Formula, Space group, System, Functional, Remark, Result, expt.
ordered Hf0.5Zr0.5O2, Cmmm, -, GGA-PBEsol, -, hole eff. mass (directional harmonic avg.) 2.006 m_0, -
La2C3, I-43d, +1.6% biaxial strain in the (001) plane, GGA-PBE, -, volumetric mass density 5.941 g cm⁻³; average nearest-neighbor distance ⟨dNN⟩ 1.867 Å; shortest La–X distance (X in the first shell) 2.677 Å; maximum distance from La to its first-shell neighbors 3.051 Å; strain perpendicular to the (001) plane -0.980 %, unstrained La2C3 (I-43d): density = 6.079 g/cm³ (X-ray density)
alpha-Sr3P2O8, -, -, GGA-PBEsol, -, C13 55.08 GPa; C33 198.3 GPa; C44 45.02 GPa; νH 0.286; longitudinal sound velocity vl (polycrystalline) 5.861 km s⁻¹; polycrystalline shear wave velocity 3.210 km s⁻¹, -
NiIr11, P-6m2, uniaxially strained by +1.2% along [1-100], GGA-PBE, -, unit-cell parameter a 2.759 Å; c-axis length 26.38 Å; volumetric mass density 20.90 g cm⁻³; average nearest-neighbor distance ⟨dNN⟩ 2.693 Å; shortest Ir–X distance (X in the first shell) 2.594 Å; maximum distance from Ir to its first-shell neighbors 2.759 Å, -
NbZr3O8, Pmm2, -, GGA-PBE, doubtful, electronic density of states near the Fermi level (within about 0.4 eV) 0.298 states/eV per atom, -
ordered W0.5Mo0.5GeSi, C2/m, +0.75% biaxial strain parallel to (010), PET-OMAD-S (machine-learned potential), -, volume 14.2 Å³/atom, -
ordered HgS0.2Se0.8, R3m, uniaxially strained by -1% along [0001], r²SCAN, -, volume 28.9 Å³/atom, -
Fe3Se4, C2/m, ferromagnetically ordered, GGA-PBEsol, doubtful, net magnetization 0.42 Bohr magnetons per atom, "Fe3Se4 (ordered NiAs type, C2/m): saturation moment per atom = 0.0986 μB"
SCl, Aea2, -, PET-OMAD-S+D3(BJ) (machine-learned potential), -, volume 23.7 Å³/atom, -
Na2NbSbO6, R-3, R-3 order with 0% unlike pairs, revTPSS, doubtful: it includes the strain energy of another functional's geometry, energy per atom referenced to the R3 atomic arrangement -40.45 meV/atom, -
15R-ZnS, R3m, -, Stillinger-Weber (force field), -, ΔE relative to P63mc (form 1) -0.02 meV/atom, -
Al2Mo, P4/mmm, -1.5% biaxial strain parallel to (001), PET-OMat-S (machine-learned potential), -, softest optical mode frequency at q = 0 (negative if unstable) 156.8 cm-1, -
Sn2AgAuLi2, P-6m2, -2% biaxial strain parallel to (0001), RPBE+D3, -, volume 19.2 Å³/atom, -
Mn2SrAs2, P-3m1, -1.6% biaxial strain parallel to (0001), GGA-PBE, -, unit-cell parameter a 4.154 Å; c-axis length 7.347 Å; volumetric mass density 5.255 g cm⁻³; average nearest-neighbor distance ⟨dNN⟩ 2.575 Å; shortest Sr–X distance (X in the first shell) 3.143 Å; maximum distance from Sr to its first-shell neighbors 3.143 Å, "unstrained Mn2SrAs2 (P-3m1): a = 4.306, c = 7.315 Å (X-ray diffraction)"
GeBiSbS4, -, ultrathin sheet, HSE06@PBE, -, computed lowest direct band-gap energy E_dir 1.329 eV, -
PdMn, C2/m, -, PET-OMat-S (machine-learned potential), doubtful: it relaxed to a cell whose proportions differ from the given one's by over 8%, volume 15.2 Å³/atom, PdMn (P4/mmm): volume = 14.84 Å³/atom (diffraction)